compound, space group, system, theory, remark, result, lab value
HfMn8Al3, P3m1, "substitutional In impurity at the Al site (In_Al) (next to 3 Al, 1 Hf and 12 Mn), 1 in every 9 substituted", r2SCAN+rVV10, "doubtful: the cells may be in different spin or electronic states, so their differences needn't come from the stated change", energy of substitution 5.15 eV, -
FeCo5, P-62m, "substitutional Pd impurity at the Co site (Pd_Co) (next to 10 Co and 2 Fe), 1 in every 30 substituted", N12, -, mean density of states in a window of roughly ±0.4 eV centred on EF 1.302 states/eV per atom; degree of spin polarisation around EF -34.78 %; net magnetic moment of the simulation cell (spin only) 58.52 Bohr magnetons; maximum spin magnetic moment on a single atom 2.393 Bohr magnetons, -
TaNb7, I4/mmm, "neutral Ta vacancy, 32-atom cell", GAM, -, mean density of states in a window of roughly ±0.4 eV centred on EF 1.415 states/eV per atom, -
PtTa2S4Se2, C2/m, -, rVV10, -, formation energy -0.86 eV per atom, -
FeAl6, Cmcm, "Sn substituting for Fe, 16.7% Sn", HSE06, -, mean density of states in a window of roughly ±0.4 eV centred on EF 0.324 states/eV per atom, -
Pt7Ni2, P-31m, "(11-20) slab, 4.7 Å slab", PBEsol, -, WF 5.70 eV, -
PbFCl-type BiOBr, -, "neutral missing Br atom (v_Br), 24 atoms per supercell", r2SCAN+D3(BJ), "doubtful: the moment doesn't fit the electron count, so bands are partly filled on this k-mesh", net magnetic moment of the simulation cell (spin only) 0.777 Bohr magnetons; maximum spin magnetic moment on a single atom 0.052 Bohr magnetons, -
PbB4O7, Pmn21, -, HSE06, -, unit-cell parameter a 10.86 Å; b-axis lattice constant 4.456 Å; unit cell dimension c 4.244 Å, "a = 10.86, b = 4.463, c = 4.251 Å (293 K, diffraction, on the paper's own axes)"
β-GaS, P63/mmc, "substitutional Pb impurity at the Ga site (Pb_Ga), x_Pb = 25%", r2SCAN+D3(BJ), doubtful, volume change per atom 6.209 %, -
Rh5CoAl4, P4/mmm, "(110) slab, 6.3 Å slab", r2SCAN, -, surface energy 2.09 J/m², -
Sr2V2O7, C2/m, -, HSE06, -, theoretical minimum direct band gap 5.204 eV, "Sr2V2O7 (P-1): band gap = 2.97 eV (powder, UV-visible absorption edge)"
Pt2Al3, P-3m1, -, rMS-RPBEl, -, mean density of states in a window of roughly ±0.2 eV centred on EF 0.173 states/eV per atom, -